Benchmark for C20H14F4N4O2 (P-1)

### Volume
| source | value | notes |
|---|---|---|
| r²SCAN+rVV10 | 9.16 Å³/atom | calculated |
| experiment | 9.51 Å³/atom | 291 K, diffraction |